BiTe [No. 225] was studied in r2SCAN+rVV10, where its E$_{f}$ equals -0.07 eV/atom. Experiment gives BiTe (P-3m1) a formation enthalpy of -34 kJ/mol (298 K, EMF of concentration cells).

Mo$_{2}$Lu$_{2}$C$_{3}$ [No. 12] was studied in r2SCAN meta-GGA, where its E$_{f}$ equals -0.45 eV/atom.

Within r2SCAN meta-GGA, RhNi$_{3}$Si$_{4}$ [No. 31] is found to have an E$_{f}$ of -0.57 eV/atom.

Within r2SCAN meta-GGA, Y$_{3}$Se$_{4}$ [No. 65] is found to have an E$_{f}$ of -2.17 eV/atom.

Al$_{4}$Mn [No. 87] was studied in r2SCAN meta-GGA, where its E$_{f}$ equals -0.15 eV/atom. Experimentally, Al4Mn (phase not stated) has a formation enthalpy of -20.6 kcal/mol (298 K).

InBiBa$_{4}$O$_{8}$ [No. 65] was studied in HSE06 hybrid DFT, where its E$_{f}$ equals -2.15 eV/atom.

Zr8C3O2 [C2/m] was studied in r2SCAN meta-GGA, where its E$_{f}$ equals -1.36 eV/atom.

Within r2SCAN meta-GGA, Pr$_{2}$C$_{2}$H [No. 11] is found to have an E$_{f}$ of -0.42 eV/atom.

WZr$_{3}$N$_{6}$ [No. 199] was studied in r2SCAN meta-GGA, where its E$_{f}$ equals -1.39 eV/atom.

Within r2SCAN meta-GGA, Sn$_{5}$Se$_{7}$ [No. 11] is found to have an E$_{f}$ of -0.41 eV/atom.

Within r2SCAN+D4, dehydroxylated pyrophyllite (Al$_{2}$Si$_{4}$O$_{11}$) is found to have an E$_{f}$ of -3.10 eV/atom.

ZnMgLi$_{3}$ [No. 63] was studied in r2SCAN meta-GGA, where its E$_{f}$ equals -0.07 eV/atom.